DFT results

Q: What does GGA-PBEsol give for Y$_{8}$Zn$_{2}$In intermetallic in C2/m, #12?
A: The elastic Debye temperature is 257.8 K.

Q: What does HSE give for the (101) surface of MoCo3Al2 in P4/mmm (13.1 Å film) (remark: doubtful: it includes the strain energy of another functional's geometry)?
A: The surface energy is 2.97 J/m².

Task: estimate the r2SCAN+rVV10 result for a (11-20)-oriented surface of palladium lead fluoride PdPbF$_{6}$ in R-3m, #166 (film thickness 7.3 Å).
Answer: computed smallest direct gap 2.210 eV

Task: estimate the optB86b-vdW result for the As$_{O}$ defect in iridium oxide IrO$_{2}$ in Pa-3, #205 (1/16 substitution) (remark: doubtful: it includes the strain energy of another functional's geometry).
Answer: substitution energy 3.57 eV

Task: estimate the PBEsol+DMFT result for a (0001) film of CrAl3 (about 9 Å thick, with Zn for the outermost Al).
Answer: largest lasting moment of a d shell in the paramagnet 4.069 μB and largest instantaneous moment of a d shell 4.185 μB

Q: What does r²SCAN give for Ca$_{2}$PtAu intermetallic in Fm-3m, #225?
A: The density of states within about 0.4 eV of the Fermi level is 0.448 states/eV per atom.

Task: estimate the r²SCAN result for Hf$_{2}$Ni$_{2}$Sn intermetallic in P4$_{2}$/mnm, #136.
Answer: volume 16.6 Å³ per atom

Task: estimate the HSE result for Sc$_{3}$Au$_{3}$ZnSn$_{2}$ intermetallic in Amm2, #38.
Answer: density of states within about 0.4 eV of the Fermi level 0.287 states/eV per atom

Task: estimate the vdW-DF2 result for the (110) surface of Ti3PdNi2 in P4/mmm (7.9 Å film).
Answer: density of states within about 0.2 eV of the Fermi level 1.289 states/eV per atom

Q: What does HISS give for a (11-20)-oriented surface of barium palladium gallium arsenide Ba$_{2}$Pd$_{6}$GaAs in R-3m, #166 (film thickness 9.9 Å) (remark: doubtful: it includes the strain energy of another functional's geometry)?
A: The surface energy is 0.94 J/m².

Task: estimate the r²SCAN result for the Al$_{Ge}$ defect (5-fold site) in nickel zirconium germanide Ni$_{2}$ZrGe$_{2}$ in P4/nmm, #129 (1/16 substitution).
Answer: density of states within about 0.4 eV of the Fermi level 0.511 states/eV per atom

Task: estimate the HSE result for a (11-20)-oriented surface of BaRh$_{2}$Zn intermetallic in R-3m, #166 (film thickness 8.8 Å).
Answer: computed band gap 0.00 eV

Task: estimate the HSE result for a (110)-oriented surface of InSn intermetallic in I4$_{1}$/amd, #141 (film thickness 3.4 Å) (remark: doubtful).
Answer: density of states within about 0.2 eV of the Fermi level 0.553 states/eV per atom

Task: estimate the BEEF-vdW result for a (0001)-oriented surface of Ag$_{8}$Cu intermetallic in P-31m, #162 (film thickness 6.9 Å) (remark: doubtful: it includes the strain energy of another functional's geometry).
Answer: surface energy 0.74 J/m²

Q: What does LDA give for the (11-20) surface of MgPb4S2Se3 in R3m (8.3 Å film) (remark: doubtful: the cells may differ in a second way, such as a distortion that only some of them made, so their differences needn't come from the stated change)?
A: The ionization potential is 5.06 eV.

Task: estimate the WC result for the Al$_{Sn}$ defect in ordered Sn$_{0.1}$Si$_{0.9}$ in I-4, #82 (1/4 substitution) (remark: doubtful: it includes the strain energy of another functional's geometry).
Answer: substitution energy 0.36 eV

Task: estimate the r2SCAN+rVV10 result for a neutral Ti vacancy in TiCrIr6 in P4/mmm (32-atom cell, from the pure elements) (remark: doubtful: it includes the strain energy of another functional's geometry).
Answer: formation energy 5.52 eV

Q: What does GGA-PBEsol give for Ta$_{8}$Pt intermetallic in I4/mmm, #139?
A: The formation energy is -0.20 eV per atom.

Q: What does GAM give for the S$_{O}$ defect (site 3 of 4) in H$_{2}$Na$_{2}$Ni$_{3}$O$_{10}$P$_{2}$ in P-1, #2 (1/20 substitution)?
A: The net spin moment of the cell is 12 μB and the largest spin moment on one atom is 1.572 μB.

Task: estimate the r²SCAN result for a (010)-oriented surface of potassium barium cadmium telluride K$_{2}$BaCd$_{2}$Te$_{4}$ in C2/m, #12 (film thickness 9.2 Å) (remark: doubtful: it includes the strain energy of another functional's geometry).
Answer: surface energy 0.42 J/m²

Task: estimate the HSE12s result for Ta$_{8}$PdIr$_{23}$ intermetallic in P4/mmm, #123.
Answer: density of states within about 0.4 eV of the Fermi level 0.248 states/eV per atom

Task: estimate the HSE result for the Bi$_{Pb}$ defect (site 2 of 3) in ordered PbSe$_{0.25}$Te$_{0.75}$ in Pmmm, #47 (1/16 substitution) (remark: doubtful).
Answer: substitution energy 1.03 eV

Task: estimate the r2SCAN+D3(BJ)-ATM result for hexagonal BaTiO3 in P63/mmc.
Answer: formation energy -3.45 eV per atom
In experiments on BaTiO3 (P4mm), the formation enthalpy is -1659.8 kJ/mol, or -3.4405 eV/atom (298 K).

Q: What does GGA-PBEsol give for the neutral v$_{Ge}$ defect (next to 2 Ge and 8 Ta) in tantalum vanadium germanide Ta$_{4}$VGe$_{3}$ in C2/c, #15 (pure-element reservoirs, 32-atom supercell)?
A: The formation energy is 1.77 eV.

Task: estimate the PBEsol+DMFT result for Al$_{2}$CoIr$_{2}$MnTi$_{2}$ in P-4m2, #115.
Answer: largest lasting moment of a d shell in the paramagnet 0.563 μB and largest instantaneous moment of a d shell 1.950 μB

Task: estimate the r2SCAN+rVV10 result for a 2D sheet of ordered W$_{0.5}$Mo$_{0.5}$O$_{3}$ in Pm, #6 (2 monolayers).
Answer: mean distance to the nearest neighbour 1.776 Å, height between the outermost atoms 13.28 Å and mean spacing of the layers 6.972 Å

Task: estimate the HSE12s result for the (010) surface of Nb3Pd in Cmmm (6.6 Å film).
Answer: density of states within about 0.2 eV of the Fermi level 0.779 states/eV per atom

Task: estimate the HSE06+D3(BJ) result for a 2D sheet of GeP in R3m, #160 (4 monolayers).
Answer: computed smallest direct gap 2.033 eV
Experimentally, bulk GeP (C2/m) has a band gap of 0.9 eV.

Q: What does r²SCAN give for Zr3Hf2TiGe2P in Amm2?
A: The volume is 18.6 Å³ per atom.

Task: estimate the SevenNet-l3i5 (machine-learned potential) result for RuCo4NiCu2 in Immm.
Answer: shear modulus (Hill average) 75.95 GPa, Young's modulus (Hill average) 205.1 GPa, highest zone-centre vibration of the computed cell 295.5 cm⁻¹, Poisson's ratio (Hill average) 0.350, longitudinal speed of sound in a polycrystal 5.912 km/s and transverse speed of sound in a polycrystal 2.836 km/s

Task: estimate the optB88-vdW result for the vanadium niobium tantalum carbide V$_{2}$NbTa$_{2}$C$_{5}$ in I4/mmm, #139.
Answer: density of states within about 0.2 eV of the Fermi level 0.478 states/eV per atom

Q: What does PBEsol+DMFT give for a (100)-oriented surface of AsCuOPd in P4/nmm, #129 (film thickness 7.8 Å) (remark: doubtful: the cells may differ in a second way, such as a distortion that only some of them made, so their differences needn't come from the stated change)?
A: The largest lasting moment of a d shell in the paramagnet is 0.463 μB and the mass enhancement of the quasiparticles is 2.124.